First-principles data

GeO$_5$Y$_2$ (C2/c), under biaxial strain of +1.6% in the (001) plane
functional: PET-OMAD-S (machine-learned potential)
atomic volume: 14.2 Å³/atom
expt.: unstrained GeO5Y2 (C2/c): volume = 14.09 Å³/atom (300 K, diffraction)

Al$_3$As$_2$P (P3m1)
functional: MS2
electron effective mass: 0.33 m_e